## Mg3Hg2S4Se in R3m, No. 160, (0001) biaxial strain, ε∥ = +2%, ε⊥ = 0
PW91 results
electron band mass: 0.10 mₑ

## VHfO4 in Pmn2_1, No. 31
revTPSS results
remark: doubtful: differences from other cells or methods may come from unequal k-meshes, smearings or other settings
spin polarization ratio near the Fermi energy: 95.74 %

## Si5C4Ge in R3m
r2SCAN+rVV10 results
remark: doubtful: the cells may differ in a second way, such as a distortion that only some of them made, so their differences needn't come from the stated change
average DOS within approximately ±0.2 eV of the Fermi level: 0.157 states/eV per atom

## NbTa3O10 in Pmm2, No. 25
PBE+U results
calculated smallest direct gap: 2.469 eV

## ZrPI, nanosheet, in-plane εxx = εyy = +1%
r2SCAN results
remark: doubtful
ionization energy: 6.86 eV

## CuAgCo in P3m1, No. 156
MACE-MPA-0 (machine-learned potential) results
atomic volume: 13.8 Å³ per atom

## TiSeTe, nanosheet
PBEsol+SOC results
remark: doubtful
electron work function: 4.91 eV

## CuRh in P-6m2, No. 187
SevenNet-l3i5 (machine-learned potential) results
B0: 198 GPa

## cubic MoZnSr2O6, P = 2.5 GPa
PET-MAD-S 1.6 (machine-learned potential) results
lowest zone-center optical phonon frequency (negative if imaginary): -138.0 cm^-1

## HfTi2VO8 in P2, -2% uniaxial strain along [010]
LDA results
remark: doubtful
average DOS within approximately ±0.4 eV of the Fermi level: 0.275 states/eV per atom
spin polarization ratio near the Fermi energy: 78.53 %

## CSi7 in Cm, No. 8, (001) biaxial strain, ε∥ = +1.5%, ε⊥ = 0
PBEsol results
average DOS within approximately ±0.2 eV of the Fermi level: 0.068 states/eV per atom
strain energy: 6.035 meV/atom
half-trace of the in-plane stress tensor (compression negative): 3.635 GPa

## boron subphosphide in R-3m, No. 166
PBE results
formation energy per atom: -0.30 eV per atom
experimental value: formation enthalpy -129.7 kJ/mol (298 K, from white phosphorus; uncertainty up to 25 kcal/mol; assumed Debye temperature used, vapour equilibrium)

## TaBGe2 in R3m, No. 160
PET-OMat-S (machine-learned potential) results
formation energy per atom: 0.22 eV per atom

## Mo2WReO12 in I4mm, No. 107, [001] axis strained by +2.4%, remaining dimensions unchanged
PBEsol results
tension-positive uniaxial stress: 3.148 GPa

## β-InSe in P63/mmc
PBEsol+D3(BJ) results
G_VRH: 17.66 GPa
polycrystalline Young's modulus (Hill): 45.23 GPa
elastic tensor component C11: 69.48 GPa
elastic tensor component C12: 24.85 GPa
elastic tensor component C13: 17.17 GPa

## InGaN2 in P3m1
PBE results
calculated smallest direct gap: 0.365 eV
experimental value: In0.5Ga0.5N (alloy, wurtzite, P63mc): band gap 1.75 eV (film, 295 K, optical absorption)

## W2TaN3 in P-6m2, No. 187
PBE results
average DOS within approximately ±0.2 eV of the Fermi level: 0.430 states/eV per atom
G_VRH: 178.8 GPa
polycrystalline Young's modulus (Hill): 460.9 GPa
elastic tensor component C11: 633.0 GPa
elastic tensor component C12: 175.3 GPa
elastic tensor component C13: 242.5 GPa

## BaSrZrSnO6 in Pmmm
PBE results
calculated band gap Eg: 3.68 eV

## NbTa2TiC4 in P2/m, No. 10, uniaxial strain ∥ [010]: +0.8%
PBE results
length of lattice vector a: 5.438 Å
b: 3.171 Å
unit-cell parameter c: 5.444 Å
crystal density: 10.34 g/cc
average nearest-neighbor distance ⟨dNN⟩: 2.218 Å
minimum first-shell distance around C: 2.210 Å

## SnSiO4 in P2_1, No. 4
PBEsol results
electron band mass: 0.53 mₑ

## Cd2Ge2N3Cl3 in R3, No. 146
SevenNet-0 (machine-learned potential) results
remark: without LO-TO splitting
maximum zone-center phonon frequency (no LO-TO splitting): 709 cm^-1

## Cs in Im-3m, -2.4% uniaxial strain along [001]
vdW-DF2 results
average DOS within approximately ±0.2 eV of the Fermi level: 0.971 states/eV per atom
Fermi-surface average of vF: 6.459 10⁵ m/s

## MgSnO2 in P4mm, No. 99
PBE+D3(BJ) results
crystal density: 4.248 g/cc
average nearest-neighbor distance ⟨dNN⟩: 2.057 Å
length of lattice vector a: 3.864 Å
unit-cell parameter c: 4.581 Å
average of the 4 shortest interatomic distances from the Mg site: 2.003 Å

## Zr2YNaO6 in Amm2, No. 38, P = 6 GPa
HSE06@PBE results
calculated band gap Eg: 4.99 eV